{"compound": "LaPO4", "space_group": "#14", "measured": "shear modulus 52 GPa (monazite), Young's modulus 133 GPa (monazite), Poisson's ratio 0.28 (monazite)", "method": "LDA", "orientation-averaged shear modulus G [GPa]": 57.5, "E_iso [GPa]": 150, "isotropic Poisson's ratio": 0.303, "elastic constant C11 [GPa]": 274, "elastic constant C12 [GPa]": 78.0, "elastic constant C13 [GPa]": 73.8}
{"compound": "cubic double perovskite Ba2ZnWO6", "measured": "volume 13.37 Å³/atom (diffraction)", "method": "vdW-DF2", "atomic volume [Å^3/atom]": 15}
{"compound": "rocksalt LaTe", "space_group": "#225", "method": "r²SCAN+D3", "orientation-averaged shear modulus G [GPa]": 24.1, "E_iso [GPa]": 63.8, "isotropic Poisson's ratio": 0.325, "elastic constant C11 [GPa]": 155, "elastic constant C12 [GPa]": 13.6, "elastic constant C13 [GPa]": 13.6}
{"compound": "Ni2MnIn", "space_group": "#225", "measured": "ordered moment 0.34 μB (for Ni, 15 K, XMCD), ordered moment 3.7 μB (for Mn, 15 K, XMCD)", "method": "PBE+D3", "Ni spin moment [μ_B]": 0.35, "Mn spin moment [μ_B]": 3.47}
{"compound": "Lu", "space_group": "P63/mmc", "measured": "shear modulus 27.2 GPa (single crystal, Hill average of measured single-crystal constants), Young's modulus 68.6 GPa (hcp, 298 K), Poisson's ratio 0.261 (polycrystal, 295 K), C11 86.2 GPa (single crystal), C12 32 GPa (single crystal), C13 28 GPa (single crystal)", "method": "MS2", "orientation-averaged shear modulus G [GPa]": 34.9, "E_iso [GPa]": 85.5, "isotropic Poisson's ratio": 0.226, "elastic constant C11 [GPa]": 100, "elastic constant C12 [GPa]": 33.0, "elastic constant C13 [GPa]": 24.7}
{"compound": "cubic ZnSe", "measured": "a = 5.653 Å (diamond-like)", "method": "PBE+D3", "unit-cell parameter a [Å]": 5.656}
{"compound": "tetragonal BiOI", "space_group": "P4/nmm", "measured": "volume 24.16 Å³/atom (diffraction)", "method": "HSE06+D3", "atomic volume [Å^3/atom]": 23}
{"compound": "honeycomb Na2IrO3", "method": "BLYP", "remark": "without LO-TO splitting", "ω_max(Γ) [cm^-1]": 520}
{"compound": "zabuyelite (Li2CO3)", "measured": "formation enthalpy -1213 kJ/mol (monoclinic)", "method": "LDA", "formation energy from the elements [eV/atom]": -2.2}
{"compound": "Mg3Al2Si3O12", "space_group": "#230", "measured": "bulk modulus 175 GPa (garnet, 298 K, adiabatic)", "method": "optB88-vdW", "compression modulus [GPa]": 164}
{"compound": "Cs2MgGe3Se8", "space_group": "#19", "method": "r2SCAN", "atomization energy per atom [eV/atom]": 3.35}
{"compound": "chalcopyrite CuInSe2", "space_group": "I-42d", "measured": "band gap 1.04 eV (chalcopyrite, 300 K)", "method": "MS2", "calculated VBM–CBM gap [eV]": 0.0}
{"compound": "TaPt3", "space_group": "#11", "method": "r2SCAN", "atomization energy per atom [eV/atom]": 6.98}
{"compound": "zincblende GaAs", "space_group": "#216", "system": "single point on the r2SCAN geometry", "measured": "band gap 1.43 eV (sphalerite, at Γ)", "method": "PBE0", "calculated VBM–CBM gap [eV]": 1.9}
{"compound": "2H-MoSe2", "space_group": "#194", "measured": "a = 3.3, c = 12.8 Å (hexagonal)", "method": "rev-vdW-DF2", "unit-cell parameter a [Å]": 3.302, "unit-cell parameter c [Å]": 13.031}
{"compound": "pyrite-type MnS2", "measured": "a = 6.092 Å (pyrite type)", "method": "PBE+D3", "unit-cell parameter a [Å]": 5.463}
{"compound": "Ta5Ge3", "space_group": "I4/mcm", "measured": "a = 6.599, c = 12.01 Å (α)", "method": "PBE", "unit-cell parameter a [Å]": 6.665, "unit-cell parameter c [Å]": 12.102}
{"compound": "LiN3", "space_group": "#12", "measured": "bulk modulus 19.1 GPa (equation of state)", "method": "PBEsol", "compression modulus [GPa]": 37}
{"compound": "alpha-NbO2", "measured": "Debye temperature 596 K (low-temperature phase (distorted rutile), from elastic constants)", "method": "B3LYP", "Debye temperature θ_D [K]": 602}
{"compound": "Eu9MgB20O41S2", "space_group": "#176", "method": "r²SCAN+D3", "Eu spin moment [μ_B]": 6.35}
{"compound": "chrysoberyl (BeAl2O4)", "measured": "shear modulus 158.58 GPa (olivine, 298 K, Hill average from single-crystal constants, ultrasonic pulse), Young's modulus 446 GPa, Poisson's ratio 0.3", "method": "revTPSS", "orientation-averaged shear modulus G [GPa]": 152, "E_iso [GPa]": 372, "isotropic Poisson's ratio": 0.221, "elastic constant C11 [GPa]": 418, "elastic constant C12 [GPa]": 120, "elastic constant C13 [GPa]": 105}
{"compound": "K3NaSn3Se8", "space_group": "P4/nbm", "system": "on the r2SCAN+rVV10 structure", "measured": "K3NaSn3Se8 (tetragonal): band gap 2.2 eV", "method": "HSE06", "calculated VBM–CBM gap [eV]": 2.4}
{"compound": "BaLa2In2Se7", "space_group": "#55", "method": "PBEsol", "unit-cell parameter a [Å]": 12.011, "unit-cell edge length b [Å]": 12.792, "unit-cell parameter c [Å]": 4.181}
{"compound": "SbSeI", "space_group": "#62", "system": "after r2SCAN+rVV10 structural relaxation", "method": "QSGW with the vertex", "calculated lowest direct bandgap [eV]": 2.26}
{"compound": "TmPO4", "space_group": "I41/amd", "measured": "C44 67 GPa (zircon, earlier measurement), C66 16 GPa (zircon, earlier measurement)", "method": "r²SCANh", "elastic constant C33 [GPa]": 410, "elastic constant C44 [GPa]": 89.4, "elastic constant C66 [GPa]": 23.4}
{"compound": "Cr23C6", "space_group": "Fm-3m", "measured": "volume 10.41 Å³/atom (diffraction)", "method": "r2SCAN", "atomic volume [Å^3/atom]": 10}
{"compound": "spherocobaltite (CoCO3)", "method": "optB86b-vdW", "remark": "in its own antiferromagnetic order", "magnetization M [μB/atom]": 0.0}
{"compound": "CdCl2-type NiCl2", "method": "PBE", "remark": "of the electrons alone, at long wavelengths", "real part of the refractive index": 2.05, "birefringence": 0.621}
{"compound": "Ruddlesden–Popper Sr3Ti2O7", "method": "optB86b-vdW", "formation energy from the elements [eV/atom]": -3.3}
{"compound": "alpha-Gd", "measured": "C33 71.9 GPa (hcp, single crystal, 298 K), C44 20.8 GPa (hexagonal, single crystal, 298 K)", "method": "PBE+D3", "elastic constant C33 [GPa]": 75.8, "elastic constant C44 [GPa]": 20.8, "elastic constant C66 [GPa]": 24.8}
{"compound": "Re2C", "space_group": "#194", "method": "r²SCAN+D3", "elastic constant C33 [GPa]": 1015, "elastic constant C44 [GPa]": 273, "elastic constant C66 [GPa]": 272}
{"compound": "matlockite-type BaClF", "space_group": "P4/nmm", "method": "r²SCAN+rVV10", "atomization energy per atom [eV/atom]": 5.18}